Simulation summary

With DFT (PBE), we obtain for NaLaHf2O6 (space group Cmmm) (remark: without LO-TO splitting) a highest zone-center phonon frequency of 771 cm⁻¹.
With DFT (PBE), we obtain for CaO6SnZr2 (space group No. 123) (remark: without LO-TO splitting) a highest zone-center phonon frequency of 765 cm⁻¹.
Calculations on NbAs (space group I41md) (-1.5% uniaxial strain along [100]) with DFT (PBEsol) (remark: without LO-TO splitting) yield a highest zone-center phonon frequency of 276 cm⁻¹. As measured, unstrained NbAs (body-centred tetragonal, non-centrosymmetric (C4v), I41md) has a highest zone-centre phonon of 275 cm⁻¹ (single crystal, 300 K, Raman spectroscopy).
With DFT (PBEsol), we obtain for Ga2AlP2As (space group P3m1) (at 6 GPa) (remark: without LO-TO splitting) a highest zone-center phonon frequency of 470 cm⁻¹.
With PET-OMat-S (machine-learned potential), we obtain for zinc-blende GeSi (space group No. 216) (remark: without LO-TO splitting) a highest zone-center phonon frequency of 399 cm⁻¹. When Si0.5Ge0.5 (diamond-type random alloy, Fd-3m) is measured, the highest zone-centre phonon is 490 cm⁻¹ (film, 300 K, Raman scattering).
With PW91, we obtain for PW (space group No. 187) (remark: without LO-TO splitting) a highest zone-center phonon frequency of 390 cm⁻¹.
With MACE-MPA-0 (machine-learned potential), we obtain for AlGaTi2 (space group No. 123) (remark: without LO-TO splitting) a highest zone-center phonon frequency of 285 cm⁻¹.
Calculations on 3C-CSi ((111) in-plane biaxial strain of -1%) with DFT (PBEsol) (remark: without LO-TO splitting) yield a highest zone-center phonon frequency of 807 cm⁻¹. Experimentally, unstrained CSi (3C (zinc blende), F-43m) has a highest zone-centre phonon of 797.5 cm⁻¹ (292 K, FTIR reflectance).
With DFT (PBEsol), we obtain for Mo2W (space group No. 164) ((0001) in-plane biaxial strain of +2.4%) (remark: without LO-TO splitting) a highest zone-center phonon frequency of 221 cm⁻¹.
Calculations on cristobalite-type AsBO4 with DFT (PBE) (remark: without LO-TO splitting) yield a highest zone-center phonon frequency of 925 cm⁻¹.
Calculations on willemite-II N4Si3 (space group No. 220) with r2SCAN meta-GGA (remark: without LO-TO splitting) yield a highest zone-center phonon frequency of 945 cm⁻¹. In experiments on N4Si3 (P63/m), the highest zone-centre phonon is 1047 cm⁻¹ (Raman).
With MACE-MPA-0 (machine-learned potential), we obtain for Al3Eu2Zn (space group No. 166) (remark: without LO-TO splitting) a highest zone-center phonon frequency of 265 cm⁻¹.
With DFT (PBEsol), we obtain for AlAs2Ga2P (space group No. 44) (remark: without LO-TO splitting) a highest zone-center phonon frequency of 417 cm⁻¹.
Calculations on AsCoCr (space group No. 129) with PET-OMat-S (machine-learned potential) (remark: without LO-TO splitting) yield a highest zone-center phonon frequency of 308 cm⁻¹.
Calculations on S2Ti (space group No. 164) ((0001) in-plane biaxial strain of +2.4%, no out-of-plane cell relaxation) with PBE+D3(BJ) (remark: without LO-TO splitting) yield a highest zone-center phonon frequency of 359 cm⁻¹.
With AM05, we obtain for CsCl-type MgRh (remark: without LO-TO splitting) a highest zone-center phonon frequency of 288 cm⁻¹.
Calculations on NbNi (space group No. 187) with SevenNet-0 (machine-learned potential) (remark: without LO-TO splitting) yield a highest zone-center phonon frequency of 232 cm⁻¹.
Calculations on KLaO6Zr2 (space group No. 38) with MACE-MPA-0 (machine-learned potential) (remark: without LO-TO splitting) yield a highest zone-center phonon frequency of 753 cm⁻¹.
Calculations on Ge3Si2Sn (space group No. 119) ((001) in-plane biaxial strain of -0.75%) with DFT (PBEsol) (remark: without LO-TO splitting) yield a highest zone-center phonon frequency of 387 cm⁻¹.
With MACE-MPA-0 (machine-learned potential), we obtain for TaNbCN (space group Cm) (remark: without LO-TO splitting) a highest zone-center phonon frequency of 688 cm⁻¹.
With MACE-MPA-0+D3(BJ) (machine-learned potential), we obtain for Al3O6Y (space group No. 146) (remark: without LO-TO splitting) a highest zone-center phonon frequency of 759 cm⁻¹.
With SevenNet-0 (machine-learned potential), we obtain for CuAu-type GaInP2 (remark: without LO-TO splitting) a highest zone-center phonon frequency of 311 cm⁻¹. In the lab, GaInP2 (alloy, F-43m) shows a highest zone-centre phonon of 372 cm⁻¹ (infrared transmission).
With DFT (PBE), we obtain for BiNb (space group No. 109) ((001) in-plane biaxial strain of -1.6%) (remark: without LO-TO splitting) a highest zone-center phonon frequency of 201 cm⁻¹.
Calculations on Ge4S3Se (space group No. 65) with PET-OMat-S (machine-learned potential) (remark: without LO-TO splitting) yield a highest zone-center phonon frequency of 208 cm⁻¹.